Simulation summary

TPSS gives Ge2O6Sn [C2] (+1.2% (001) biaxial strain) a strain energy per atom of 0.353 meV/atom and an average in-plane stress (σxx + σyy)/2 (tensile > 0) of 0.495 GPa.

PBEsol predicts that AsGa3N4 [P3m1] has a heat of formation of -0.13 eV/atom.

PBE predicts that Sn2Bi2SeTe4 [Cm] (remark: doubtful: the gap is so narrow that the bands may be crossed or inverted) has a calculated lowest direct band-gap energy E_dir of 0.180 eV.

PBEsol gives GeO4Si [I-4] (-2.4% (110) biaxial strain) a calculated lowest direct band-gap energy E_dir of 4.891 eV.

PBEsol gives cubic CsSnCl3 [Pm-3m] an average volume per atom of 33.7 Å³/atom. In experiments on it, the volume is 33.35 Å³/atom (diffraction).

PBE predicts that corundum-type Ti2O3 [R-3c] (-1% uniaxial strain along [11-20]) has a unit-cell parameter a of 5.103 Å, a unit-cell parameter c of 14.06 Å, a ρ of 4.546 g/cc, a mean nearest-neighbour distance of 2.016 Å, a shortest O–neighbor distance in the first coordination shell of 2.015 Å and a distance from oxygen to the furthest atom in its first coordination sphere of 2.082 Å. As measured, unstrained Ti2O3 (R-3c) has a = 5.16, c = 13.57 Å and a density of 4.53 g/cm³ (298 K).

PBEsol gives CoTa2 [Fm-3m] a heat of formation of 0.28 eV/atom.

PBE gives NbO4Ti [I-4m2] (+3.6% (001) biaxial strain) a strain along the (001) plane normal of -4.617 %.

PBEsol predicts that Cl2CsITi [P4/mmm] has an average volume per atom of 29.2 Å³/atom.

PBE+D3 gives Ga4NPAs2 [R3m] (remark: doubtful: it includes the strain energy of another functional's geometry) a heat of formation of -0.20 eV/atom.

LDA predicts that Mg6S2Se3Te [P3m1] has a lowest zone-center optical phonon frequency (negative if imaginary) of 27.07 cm-1, a mean clamped-ion dielectric constant of 4.832 and a direction-averaged n(0) of 2.198.

PBEsol predicts that fluorite-type CoSi2 [Fm-3m] has an elastic stiffness constant C44 of 93.74 GPa. Experimentally, it has a C44 of 84 GPa (single crystal, 298 K, ultrasonic).

rev-vdW-DF2 predicts that MoSe3TeW [P3m1] has a unit-cell parameter a of 3.361 Å, a unit-cell parameter c of 13.29 Å, a ρ of 8.229 g/cc, a mean nearest-neighbour distance of 2.579 Å, a shortest W–neighbor distance in the first coordination shell of 2.549 Å and a distance from tungsten to the furthest atom in its first coordination sphere of 2.720 Å.

PBEsol predicts that AuCu5Sn6 [C2/m] (under uniaxial strain of +0.5% in the [100] direction) has a distance from gold to the furthest atom in its first coordination sphere of 2.810 Å and an average Poisson strain of -0.176 %.

MACE-MPA-0 (machine-learned potential) gives Co3GeNiSi3 [R3] a shear modulus (VRH average) of 97.85 GPa, a VRH-averaged elastic modulus E of 255.3 GPa, an elastic stiffness constant C11 of 355.2 GPa, an elastic stiffness constant C12 of 152.4 GPa, an elastic stiffness constant C13 of 146.3 GPa and an elastic stiffness constant C33 of 361.0 GPa.

r2SCAN0 gives BaCaO6Zr2 [P4/mmm] (lattice fixed to that of BaSrZr2O6) a calculated lowest direct band-gap energy E_dir of 6.310 eV.

PBE predicts that As2Pd2Sr [I4/mmm] has a lowest zone-center optical phonon frequency (negative if imaginary) of 20.15 cm-1.

PBE gives GeHf2O8Sn [Immm] (at a pressure of 5 GPa) an average volume per atom of 11.6 Å³/atom.

AM05 predicts that BBe2F2O3Rb [R32] (lattice fixed to that of KBe2BO3F2) has a conduction-band effective mass of 0.54 m_e.

PBEsol gives NbO8Ti3 [P2/m] (remark: doubtful) a density of states within about 0.4 eV of the Fermi energy of 0.322 states/eV per atom.

PBEsol predicts that Fe2O5Sr3 [Immm] (+0.5% (001) biaxial strain) has a distance from iron to the furthest atom in its first coordination sphere of 1.904 Å and a strain along the (001) plane normal of -0.281 %.

rev-vdW-DF2 predicts that SbGaSe2Te [Cm] has a density of states within about 0.2 eV of the Fermi energy of 0.184 states/eV per atom.

GFN1-xTB (tight binding) predicts that As4In5P [I-4] (-1% (001) biaxial strain) (remark: without LO-TO splitting) has a top zone-centre optical mode of 331 cm-1.

PET-OMat-S (machine-learned potential) predicts that GeNiPtSi [Pm] (+2% (010) biaxial strain) has a strain energy per atom of 5.043 meV/atom and an average in-plane stress (σxx + σyy)/2 (tensile > 0) of 2.625 GPa.